{"compound": "Ir₂Si₂O₇", "space_group": "#12", "method": "the study of doping limits (r2SCAN, against HSE06's band edges)", "p-type dopability limit above the valence band edge [eV]": -0.46, "n-type dopability limit below the conduction-band minimum (CBM) [eV]": 1.41}
{"compound": "Bi₁₂TeO₂₀", "space_group": "#197", "method": "DFT (PBEsol)", "E_form [eV/atom]": -1.20}
{"compound": "monoclinic titanium monoxide", "system": "compare: structure", "measured": "volume = 10.80 Å³/atom (diffraction), formation enthalpy = -519.61 kJ/mol (s-A (low-temperature), 298 K)", "method": "RPBE", "volume V from the Hammer–Hansen–Nørskov functional (RPBE) [Å³/atom]": 11.12, "RPBE formation energy [eV/atom]": -2.334, "largest magnetic moment on any atom in GGA-RPBE [μB]": 0.00}
{"compound": "Ru₂Pt₁₂As₇", "space_group": "#148", "method": "the learned potential PET-MAD, at its own relaxed structure and not DFT's", "volume V after geometry optimisation with a machine-learned force field [Å³/atom]": 16.75, "MLFF-predicted E_form after MLFF relaxation [eV/atom]": -0.153, "machine-learned force field energy above the hull of competing phases at MLFF-optimised geometries [meV/atom]": 165}